Simulation summary

Crystal, Symmetry, Case, Functional, Remark, Result, measured
Mg5S3SeTe, Imm2, -, MACE-MPA-0 (machine-learned potential), -, G_H 16.85 GPa; polycrystalline Young's modulus (Hill) 45.29 GPa, -
orthorhombic platinum monosilicide, -, (100) in-plane biaxial strain of +2%, PBEsol, -, volume 15.2 A^3/atom, unstrained PtSi (Pnma): volume 14.79 Å³/atom (diffraction)
AgO4I, "I-42m, tetragonal", "+1% equibiaxial strain in (001), other strain components zero", PBE+D3(BJ), -, mean nearest-neighbor separation 1.921 Å; distance from oxygen to the closest atom in its first coordination shell 1.811 Å; distance from O to its farthest first-shell neighbor 1.811 Å, -
ordered Sc0.5In0.25Al0.25N, "P2/m, monoclinic", -, PBEsol, -, elastic-constant Debye temperature T_D 724.5 K, -
zirconium(III) nitride, "P63/mmc, hexagonal", (0001) in-plane biaxial strain of +3%, revPBE, doubtful, avg. Fermi velocity v_F 4.489 10⁵ m/s, -
Cs2KInI6, Fm-3m, -2.4% biaxial strain in the (001) plane, r2SCAN, -, volume 46.9 A^3/atom, -
boron nitride, "P-6m2, hexagonal", (0001) in-plane biaxial strain of -1%, GFN1-xTB (tight binding), -, E_strain 6.399 meV per atom; average of the two in-plane principal stresses (tension taken as positive) -11.33 GPa, -
MnCoPtNi, "Pmmm, orthorhombic", -, revPBE, doubtful, avg. Fermi velocity v_F 2.594 10⁵ m/s, -
zirconium(IV) silicate, "P321, trigonal", -, PBEsol, -, volumetric mass density 2.476 g/cm3; unit-cell edge length a 5.353 Å; unit-cell edge length c 9.907 Å; mean distance d_avg of the 4 nearest atoms from the Zr site 1.940 Å, ZrSiO4 (phase not stated): density 4.7 g/cm³
SrSc2TiO6, R3, -, MACE-MPA-0 (machine-learned potential), without LO-TO splitting, highest-frequency Γ mode without LO–TO splitting 648 cm^-1, -
LiAgTa2O6, R3, -, MACE-MPA-0 (machine-learned potential), -, elastic modulus C44 57.71 GPa; Poisson's ratio ν_H in the Hill approximation 0.258; aggregate compressional wave velocity V_P 4.992 km s⁻¹; polycrystalline transverse sound velocity 2.849 km s⁻¹; elastic-constant Debye temperature T_D 412.8 K, -
Al4HfZrC5, "R3m, rhombohedral", (0001) in-plane biaxial strain of -1.5%, r2SCAN, -, unit-cell edge length a 3.278 Å; unit-cell edge length c 41.14 Å; volumetric mass density 5.697 g/cm3; mean nearest-neighbor separation 2.066 Å; distance from hafnium to the closest atom in its first coordination shell 2.312 Å; distance from Hf to its farthest first-shell neighbor 2.342 Å, -
CoNi3GeSi3, "Pm, monoclinic", -, LDA, -, calculated band gap 0.00 eV, -
nickel, "Fm-3m, cubic", -, LDA, -, volume 10.1 A^3/atom, "volume 10.94 Å³/atom (293 K, diffraction)"
Mn3AgZn2, "Cmmm, orthorhombic", -, PBEsol, -, heat of formation 0.25 eV atom⁻¹, -
In3N2Sb, Imm2, -, PBEsol, -, heat of formation 0.14 eV atom⁻¹, -